Task: estimate the HSE03 result for Li3Ru (space group P63/mmc) (on the lattice of Mg3Ru).
Answer: net moment 0.39 μB/atom

Q: What does DFT (r2SCAN) give for Fe2AlB2 (space group Cmmm)?
A: The net moment is 0.60 μB/atom.
In experiments on Fe2AlB2 (Cmmm), the net moment is 0.48 μB/atom (at 2 K, by magnetometry, on a single crystal).

Task: estimate the DFT (LDA) result for V3MoSe2Te6 (space group P3m1).
Answer: net moment 0.13 μB/atom

Q: What does BEEF-vdW give for MnIr2 (space group Cmmm) (+2.4% strain applied along the [010] axis)?
A: The net moment is 0.85 μB/atom.

Q: What does DFT-PBEsol give for Li2GaVO4 (space group I-4)?
A: The net moment is 0.25 μB/atom.

Q: What does mBEEF give for TaCo2Al (space group Fm-3m) (-2.25% uniaxial strain along [110])?
A: The net moment is 0.50 μB/atom.
In the lab, unstrained TaCo2Al (Fm-3m) shows a saturation moment per atom of 0.375 μB.

Q: What does LDA+U give for AuNiO2 (space group R-3m)?
A: The net moment is 0.33 μB/atom.

Task: estimate the HLE17 result for CoBi2O6 (space group P-31m).
Answer: net moment 0.33 μB/atom

Q: What does LDA (VWN) give for VAu5 (space group P2/m)?
A: The net moment is 0.00 μB/atom.

Task: estimate the rev-vdW-DF2 result for Co3Al (space group Fm-3m).
Answer: net moment 0.95 μB/atom

Task: estimate the r²SCAN+rVV10 result for antiperovskite Mn4N (space group Pm-3m) (+1.5% uniaxial strain along [001], other dimensions held).
Answer: net moment 2.83 μB/atom
Experimentally, unstrained Mn4N (Pm-3m) has a saturation moment per atom of 0.192 μB (0 K).

Q: What does hybrid DFT (HSE06) give for L21 MnCu2Al?
A: The net moment is 1.05 μB/atom.
Experiment gives it a saturation moment per atom of 1 μB (L2_1 (Heusler), approximate, per Mn atom, fully ordered, extrapolated to 0 K).